Simulation summary

When CuH₂N in P4̄2₁m is calculated with rVV10, the density of states within about 0.2 eV of the Fermi energy is 0.334 states/eV per atom.
When CsLi₅Bi₂ in P3m1 is calculated with BLYP (remark: doubtful: the gap is so narrow that the bands may be crossed or inverted), the calculated band-gap energy is 0.05 eV.
We ran PBEsol+DMFT on Mn₃Si (trimanganese silicide) in Fm3̄m (-3.6% axial strain in the [001] direction) and found that its largest screened d-shell local moment in the paramagnetic phase is 2.133 μB and its largest instantaneous d-shell magnetic moment is 2.642 μB.
When In₃SbTe₂ (IST) in Immm (at p = 0.5 GPa) is calculated with DFT-LDA, the average volume per atom is 27.9 A^3/atom.
When MnAl2S2Se2 in P1 is calculated with TASK, the calculated band-gap energy is 3.57 eV.
We ran r²SCAN on Pb₂HgSeS₂ in C2/c and found that its average volume per atom is 26.9 A^3/atom.
When hexagonal cadmium selenide is calculated with PBEsol+D3(BJ), the average volume per atom is 27.1 A^3/atom. In the lab, it shows a volume of 28.05 Å³/atom (diffraction).
When HgBe₃S₂Se₂ in Cmm2 is calculated with GGA-PBEsol, the G_Hill is 36.53 GPa, the Hill Young's modulus EH is 94.74 GPa, the highest phonon frequency at q = 0 for the cell used in the calculation is 540.5 cm⁻¹, the Poisson's ratio νH in the Hill approximation is 0.297, the vL (polycrystal) is 4.946 km s⁻¹ and the aggregate shear-wave velocity VS is 2.658 km s⁻¹.
When ZrOHI in R-3m is calculated with r2SCAN+D3(BJ), the calculated band-gap energy is 2.40 eV.
When CsLiPbF₆ in P312 is calculated with GGA-PBEsol, the c33 is 33.55 GPa, the c44 is 10.34 GPa, the Poisson's ratio νH in the Hill approximation is 0.317, the vL (polycrystal) is 2.816 km s⁻¹, the aggregate shear-wave velocity VS is 1.457 km s⁻¹ and the elastic Debye temperature θD is 181.6 K.
We ran r²SCAN on SrMgAg₂AlIn in C2/m and found that its density of states within about 0.4 eV of the Fermi energy is 0.378 states/eV per atom, its highest phonon frequency at q = 0 for the cell used in the calculation is 273.8 cm⁻¹ and its enthalpy of mixing ΔH_mix from the P3̄m1 end members SrMgAg₂In₂ and SrMgAg₂Al₂ is 0.136 meV per atom.
We ran r2SCAN+D3(BJ) on SbNS₂F₆ in C2/m (at p = 3 GPa) and found that its dilatation ΔV/V is -11.50 %.